DFT results

We ran HSE06 on CaAg2F8 [No. 97] and found that its theoretical smallest direct gap is 3.53 eV and its theoretical band gap in the presence of spin-orbit coupling is 3.40 eV.

We ran HSE06 on Ag2Be2F7 [No. 12] and found that its theoretical smallest direct gap is 0.74 eV.

We ran HSE06 on RbK2MoS4 [No. 5] and found that its theoretical smallest direct gap is 1.17 eV.

We ran HSE06 on CdAs2 [No. 14] and found that its theoretical smallest direct gap is 0.64 eV, its theoretical band gap in the presence of spin-orbit coupling is 0.62 eV and its theoretical smallest direct gap including spin–orbit coupling (SOC) is 0.62 eV. When CdAs2 (tetragonal, I4122) is measured, the band gap is 1.0 eV.

When C30H28Co2N6O10 [No. 2] is calculated with HSE06, the theoretical smallest direct gap is 3.66 eV.

When AgTiF5 [No. 15] is calculated with HSE06, the theoretical smallest direct gap is 3.41 eV and the theoretical band gap in the presence of spin-orbit coupling is 3.36 eV.

We ran HSE06 on KGaMo2O8 [C2/c] and found that its theoretical smallest direct gap is 5.48 eV and its theoretical band gap in the presence of spin-orbit coupling is 5.37 eV.

We ran HSE06 on Cs2KMnCl6 [No. 139] and found that its theoretical smallest direct gap is 1.71 eV.

We ran r2SCAN+U on cubic double perovskite Sr2CrSbO6 and found that its theoretical smallest direct gap is 1.83 eV and its theoretical band gap in the presence of spin-orbit coupling is 1.83 eV.

When Na2SiTeO6 [R3] is calculated with HSE06, the theoretical smallest direct gap is 5.40 eV, the theoretical band gap in the presence of spin-orbit coupling is 5.26 eV and the theoretical smallest direct gap including spin–orbit coupling (SOC) is 5.40 eV.

We ran r2SCAN+U on Ra2HoCu2CoO7 [No. 47] (remark: 4f levels left out) and found that its theoretical smallest direct gap is 0.47 eV.

When spinel Lu2MgS4 is calculated with HSE06, the theoretical smallest direct gap is 2.88 eV and the theoretical band gap in the presence of spin-orbit coupling is 2.84 eV.

When LiCmTe2 [No. 166] is calculated with HSE06, the theoretical smallest direct gap is 1.85 eV and the theoretical band gap in the presence of spin-orbit coupling is 1.22 eV.

We ran HSE06 on CaEuCl4 [No. 65] and found that its theoretical smallest direct gap is 3.58 eV.

When OsSbSe [No. 14] is calculated with HSE06, the theoretical smallest direct gap is 1.93 eV, the theoretical band gap in the presence of spin-orbit coupling is 1.63 eV and the theoretical smallest direct gap including spin–orbit coupling (SOC) is 1.83 eV.

We ran HSE06 on PuH2Cl8 [No. 2] and found that its theoretical smallest direct gap is 1.59 eV.

We ran GW (G0W0@r2SCAN) on ScF3 [No. 191] and found that its theoretical smallest direct gap is 12.07 eV, its quasiparticle residue at the top of the valence band is 0.79 and its quasiparticle weight at the conduction band minimum is 0.82.

When AgHgCdCl5 [C2/c] is calculated with r2SCAN+rVV10, the theoretical smallest direct gap is 1.95 eV and the theoretical band gap in the presence of spin-orbit coupling is 1.94 eV.

We ran HSE06 on CsTl2InCl6 [No. 148] and found that its theoretical smallest direct gap is 4.88 eV, its theoretical band gap in the presence of spin-orbit coupling is 4.69 eV and its theoretical smallest direct gap including spin–orbit coupling (SOC) is 4.70 eV.

When SrLa2ZrO6 [No. 146] is calculated with HSE06, the theoretical smallest direct gap is 5.97 eV and the theoretical band gap in the presence of spin-orbit coupling is 5.65 eV.

When Sr2CoIrO6 [No. 2] is calculated with HSE06, the theoretical smallest direct gap is 1.43 eV.

We ran HSE06 on Cs2PoI4 [No. 139] and found that its theoretical smallest direct gap is 2.37 eV, its theoretical band gap in the presence of spin-orbit coupling is 2.45 eV and its theoretical smallest direct gap including spin–orbit coupling (SOC) is 2.52 eV.

We ran HSE06 on KCaHoBr6 [No. 163] (remark: 4f levels left out) and found that its theoretical smallest direct gap is 5.84 eV.

We ran HSE06 on Rb2InCrI6 [No. 87] and found that its theoretical smallest direct gap is 0.34 eV.

We ran HSE06 on LaGdH2Cl4 [No. 187] and found that its theoretical smallest direct gap is 5.32 eV.

We ran HSE06 on TlMgGaO4 [No. 160] and found that its theoretical smallest direct gap is 2.42 eV, its theoretical band gap in the presence of spin-orbit coupling is 2.36 eV and its theoretical smallest direct gap including spin–orbit coupling (SOC) is 2.36 eV.

When CuCoF6 [No. 12] is calculated with HSE06, the theoretical smallest direct gap is 3.43 eV.

When Bi4GeTe7 [P-3m1] is calculated with GW (G0W0@r2SCAN), the theoretical smallest direct gap is 0.99 eV, the quasiparticle residue at the top of the valence band is 0.76 and the quasiparticle weight at the conduction band minimum is 0.77. Measurements on it find a band gap of 0.17 eV (layered, alternating Bi2Te3 quintuple and GeBi2Te4 septuple layers, PbBi4Te7 type, single crystal, 23 K, ARPES).

We ran r2SCAN+U+rVV10 on Rb2CdNiCl6 [No. 166] and found that its theoretical smallest direct gap is 2.89 eV.

We ran HSE06 on Na3Zn2SbO6 [No. 12] and found that its theoretical smallest direct gap is 4.12 eV, its theoretical band gap in the presence of spin-orbit coupling is 3.99 eV and its theoretical smallest direct gap including spin–orbit coupling (SOC) is 4.12 eV.

We ran HSE06 on C14H15NO2 [No. 2] and found that its theoretical smallest direct gap is 3.74 eV and its theoretical band gap in the presence of spin-orbit coupling is 3.68 eV.

When C10H12ClCuNO4 [No. 2] is calculated with HSE06, the theoretical smallest direct gap is 4.19 eV.